Computed values

- Sr₄Mg₃ (Cmmm, #65), Cd_Mg defect, site fraction 1/12: r²SCAN lattice constant a 6.682 Å, lattice constant b 11.66 Å, lattice constant c 7.122 Å, mean distance from the doped site to its 12 nearest neighbours 3.696 Å, change in volume per atom -0.841 %
- NiAuIn₂ (P3̄m1, #164), (112̄0)-oriented surface, 4.2 Å thin film: HSE (remark: doubtful: it includes the strain energy of another functional's geometry) surface energy 0.9 J/m2
- Ba₂BiTaO₆ (R3̄, #148), Pd_Ta defect, site fraction 1/4: r²SCAN (remark: doubtful) calculated widest gap near the Fermi level 0.373 eV; vs experiment: Ba2BiTaO6 (R-3): band gap = 3.2 eV (film, 40 nm, optical absorption)
- ordered Mg₀.₇₅Cd₀.₂₅O (Cmmm, #65), Hg_Cd defect, site fraction 1/4: r²SCAN substitution energy 2.5 eV